When Ti2Sn3SSe9 (Cm) is calculated with r²SCAN+D3(BJ), the density of states within about 0.4 eV of the Fermi energy is 0.324 states/eV per atom.
We ran WC on silver bismuth oxide (Ag3BiO4) (P-43n) and found that its density of states within about 0.4 eV of the Fermi energy is 0.461 states/eV per atom.
When a neutral Ti-site vacancy in titanium tantalum nitride (Ti4TaN4) (I4/m) (36-atom simulation cell) is calculated with HSE06, the density of states within about 0.4 eV of the Fermi energy is 0.328 states/eV per atom.
When MgRuO4 (P2/c) is calculated with BEEF-vdW, the density of states within about 0.4 eV of the Fermi energy is 0.644 states/eV per atom.
When CuZn15 intermetallic (P-6m2) is calculated with r2SCAN (remark: doubtful), the density of states within about 0.4 eV of the Fermi energy is 0.166 states/eV per atom.
When As substituting for Ge in TaW4Ge2Si8 (I4/mmm) (25% As doping) is calculated with PBEsol, the density of states within about 0.4 eV of the Fermi energy is 0.204 states/eV per atom.
We ran r2SCAN on In substituting for Pd (site 3 of 3) in lanthanum palladium gallium arsenide (La2Pd4GaAs3) (C222) (1 out of 12) and found that its density of states within about 0.4 eV of the Fermi energy is 0.407 states/eV per atom.
When neutral N in an interstitial position in PtCu8 intermetallic (I4/mmm) (27-atom simulation cell) is calculated with r2SCAN, the density of states within about 0.4 eV of the Fermi energy is 0.310 states/eV per atom.
When Zr3In intermetallic (P63/mmc) is calculated with r2SCAN (remark: doubtful: the average over energy may be far from the value at the Fermi level itself, and can even change the other way), the density of states within about 0.4 eV of the Fermi energy is 0.884 states/eV per atom.
When Sn substituting for Si in zirconium silicide (Zr2Si) (I4/mcm) (1 out of 8) is calculated with HSEsol, the density of states within about 0.4 eV of the Fermi energy is 0.390 states/eV per atom.
When Ga substituting for In (next to 4 Au and 2 Ni) in NiAu5In4 (P-1) (1 in 12) is calculated with r²SCAN+SOC, the density of states within about 0.4 eV of the Fermi energy is 0.378 states/eV per atom.
We ran HSE06 on MgCo6Zn6 intermetallic (C2/m) and found that its density of states within about 0.4 eV of the Fermi energy is 0.234 states/eV per atom, its spin polarization near EF is 22.33 % and its largest local magnetic moment (spin contribution) is 1.873 μB.
When Mo substituting for Zr in MnFeZrSi2 (I-4m2) (1 in 5) is calculated with HSE06, the density of states within about 0.4 eV of the Fermi energy is 0.272 states/eV per atom, the spin polarization near EF is -6.18 %, the total spin moment per cell is 28.15 μB and the largest local magnetic moment (spin contribution) is 3.468 μB.
When NbMnPd2 intermetallic (P4/mmm) is calculated with LDA, the density of states within about 0.4 eV of the Fermi energy is 0.605 states/eV per atom, the spin polarization near EF is -63.61 % and the largest local magnetic moment (spin contribution) is 2.547 μB.
When molybdenum antimonide (Mo2Sb3) (C2/m) is calculated with PBEsol, the density of states within about 0.4 eV of the Fermi energy is 0.487 states/eV per atom.
When Sn substituting for Ga in calcium rhodium gallium silicide (CaRh2GaSi) (I4mm) (1 out of 5) is calculated with PBEsol, the density of states within about 0.4 eV of the Fermi energy is 0.389 states/eV per atom.
We ran r²SCAN+rVV10 on neutral H in an interstitial position in hafnium tantalum selenide (Hf4TaSe10) (C2/m) (30-atom simulation cell) and found that its density of states within about 0.4 eV of the Fermi energy is 0.197 states/eV per atom.
When Se substituting for P in ordered Hf0.5Zr0.5As0.5P0.5 (P-6m2) (1 out of 8) is calculated with r2SCAN, the density of states within about 0.4 eV of the Fermi energy is 0.287 states/eV per atom.
When NbSe2 (P63/mmc) is calculated with r²SCAN+rVV10, the density of states within about 0.4 eV of the Fermi energy is 0.593 states/eV per atom.
When ordered TiTa0.25Nb0.75C2 (C2/m) is calculated with optB88-vdW, the density of states within about 0.4 eV of the Fermi energy is 0.316 states/eV per atom.
When Heusler NbCo2Al (Fm-3m) is calculated with MS-B86bl, the density of states within about 0.4 eV of the Fermi energy is 0.256 states/eV per atom, the spin polarization near EF is 94.97 % and the largest local magnetic moment (spin contribution) is 1.126 μB. As measured, it has an ordered moment of 0.67 μB (for Co).
When MgMn6Sn6 (P6/mmm) is calculated with HSE06, the density of states within about 0.4 eV of the Fermi energy is 0.438 states/eV per atom, the spin polarization near EF is -50.23 % and the largest local magnetic moment (spin contribution) is 3.704 μB. In the lab, it shows an ordered moment of 2.32 μB (powder, for Mn, 2 K, neutron diffraction).
When Ta substituting for vanadium in niobium vanadium oxide (Nb2VO6) (P42/mnm) (1 out of 4) is calculated with GAM (remark: not the ground state), the density of states within about 0.4 eV of the Fermi energy is 0.503 states/eV per atom, the spin polarization near EF is 9.35 %, the total spin moment per cell is 6.322 μB and the largest local magnetic moment (spin contribution) is 2.116 μB.
We ran LDA on hafnium iron boride (HfFe5B2) (Immm) and found that its density of states within about 0.4 eV of the Fermi energy is 0.808 states/eV per atom, its spin polarization near EF is -22.45 % and its largest local magnetic moment (spin contribution) is 1.884 μB.
We ran r²SCAN+D3(BJ) on Ta substituting for Mo (site 1 of 2) in titanium molybdenum vanadium sulfide (TiMo2VS8) (P3m1) (1 out of 6) and found that its density of states within about 0.4 eV of the Fermi energy is 0.264 states/eV per atom, its spin polarization near EF is -7.58 %, its total spin moment per cell is 2.906 μB and its largest local magnetic moment (spin contribution) is 0.994 μB.
When a neutral Al interstitial in Sr3NiAl3Ge2 (P31m) (27-atom cell) is calculated with r²SCAN+SOC, the density of states within about 0.4 eV of the Fermi energy is 0.278 states/eV per atom.
We ran AM05 on a neutral Rh vacancy in CaMg2Rh (Pnma) (32-atom cell) and found that its density of states within about 0.4 eV of the Fermi energy is 0.523 states/eV per atom.
We ran v2-sregTM on Ag substituting for Mo in molybdenum phosphide (MoP2) (Cmc21) (12.5% Ag doping) and found that its density of states within about 0.4 eV of the Fermi energy is 0.285 states/eV per atom.
We ran HSE06 on Mg3Y3Au2Ag intermetallic (P-62m) and found that its density of states within about 0.4 eV of the Fermi energy is 0.656 states/eV per atom.
We ran AM05 on Hf substituting for Ca in ordered Ba0.5Ca0.5PtGa (P-3m1) (1 out of 4) and found that its density of states within about 0.4 eV of the Fermi energy is 0.619 states/eV per atom.
We ran AM05 on S substituting for N in filled beta-Mn-type Mo3Ni2N (1 out of 4) and found that its density of states within about 0.4 eV of the Fermi energy is 0.694 states/eV per atom.
We ran SCAN+rVV10 on a neutral Rh-on-Sb antisite (4-fold site) in Sr2Rh4GeSb3 (P-4m2) (30-atom simulation cell) and found that its density of states within about 0.4 eV of the Fermi energy is 0.619 states/eV per atom.